First-principles data

According to revPBE+D3, Ti3GeC2 MAX phase has a volume of 12 Å³ per atom.
According to revPBE+D3, NaBa2Cu3S5 (#12) has an enthalpy of formation of -1.1 eV/atom.
At the DFT (LDA) level, K2Mo2O7 (#2) (remark: of the electrons alone, at long wavelengths) shows a refractive index of 1.91 and a birefringence Δn of 0.271.
In experiments on K2O (Fm-3m), a = 6.449 Å (antifluorite). According to DFT (LDA), antifluorite K2O (Fm-3m) has a lattice constant a of 6.182 Å.
As measured, ScN (Fm-3m) has a volume of 10.94 Å³/atom (diffraction). At the BLYP level, B1 ScN shows a volume of 12 Å³ per atom.
In the lab, ZrO2 (P21/c) shows a bulk modulus of 210 GPa (ZrO2 type, 7-coordinated). According to r2SCAN0, monoclinic ZrO2 (P21/c) has a bulk modulus B of 202 GPa.
Measurements on SnO (P4/nmm) find a smallest direct gap of 2.5 eV. At the B3LYP level, tetragonal SnO (remark: it relaxed far from the starting structure) shows a calculated E_g (direct) of 3.56 eV.
When BeSiN2 (Pna21) is measured, the volume is 8.36 Å³/atom (diffraction). At the revPBE+D3 level, wurtzite-derived BeSiN2 shows a volume of 8 Å³ per atom.
In the lab, GdVO4 (I41/amd) shows a bulk modulus of 114.6 GPa (powder, ultrasonic measurements). According to RPA, GdVO4 (#141) (geometry: r2SCAN) has a bulk modulus B of 135 GPa.
Experimentally, Ni3B (Pnma) has a volume of 9.48 Å³/atom (293 K, diffraction). At the rVV10 level, Ni3B (#62) shows a volume of 10 Å³ per atom.
Experimentally, NaFeO2 (Pna21) has a formation enthalpy of -698.3 kJ/mol (orthorhombic, 298 K). According to optB88-vdW, β-NaFeO2 has an enthalpy of formation of -1.7 eV/atom.
In experiments on ZrZn2 (Fd-3m), the formation enthalpy is -148 kJ/mol, or -0.512 eV/atom (298 K). According to B3LYP, C15 ZrZn2 has an enthalpy of formation of -0.3 eV/atom.
When CeS (Fm-3m) is measured, the formation enthalpy is -459.4 kJ/mol (298 K). According to MS2, rock-salt CeS has an enthalpy of formation of -2.2 eV/atom.
In the lab, GaTe (C2/m) shows a volume of 29.94 Å³/atom (diffraction). At the revPBE+D3 level, monoclinic GaTe shows a volume of 29 Å³ per atom.
When UO2 (Fm-3m) is measured, the band gap is 2.3 eV. At the B3LYP level, UO2 (Fm-3m) shows a calculated E_g (direct) of 2.65 eV.
In the lab, BeS (F-43m) shows a formation enthalpy of -56 kcal/mol (zincblende, 298.15 K, solution calorimetry). At the DFT (LDA) level, B3 BeS shows an enthalpy of formation of -1.1 eV/atom.